First-principles data

When the point defect Y(Sc) (4-fold site) in Sc3Al3N2O6 (C2/m, no. 12) (1 in 6) is calculated with TASK, the computed widest gap near the Fermi level is 4.168 eV and the computed gap between filled and empty levels is 4.168 eV.
We ran DFT-r2SCAN on Ga2SeTe2 (Cm, no. 8) and found that its bulk modulus is 27 GPa. As measured, Ga2SeTe2 (defect zincblende, semi-periodic 2D vacancy structures, F-43m) has a bulk modulus of 40.5 GPa (powder, 300 K, high-pressure X-ray diffraction in diamond anvil cell).
We ran DFT-PBEsol on MgVO3 (Cmcm) and found that its largest spin moment on one atom is 0.754 μB.
When the (110) surface plane of Rb3BAs2 (C2/c, no. 15) (13.0 Å film) is calculated with HISS, the computed smallest direct gap is 1.924 eV.
We ran MACE-MPA-0 (machine-learned potential) on CoPdNi2 (P3m1, no. 156) and found that its volume is 12 Å³/atom.
We ran DFT-PBEsol on the (100) surface plane of CaMnFeSi2 (I-4m2, no. 119) (5.8 Å film) and found that its density of states within about 0.2 eV of the Fermi level is 0.591 states/eV per atom, its spin polarisation near the Fermi level is -25.78 % and its largest spin moment on one atom is 2.688 μB.
When TiNi3Al6 (Amm2, no. 38) is calculated with DFT-r2SCAN, the density is 4.750 g/cm³, the mean distance to the nearest neighbour is 2.506 Å, the lattice constant a is 3.960 Å, the lattice constant b is 3.971 Å, the lattice constant c is 17.16 Å and the mean distance from Ti to its 12 nearest neighbours is 2.710 Å.
We ran DFT-PBEsol on the (11-20) surface plane of Pd2NiAu (R-3m, no. 166) (6.9 Å film) and found that its work function is 4.9 eV.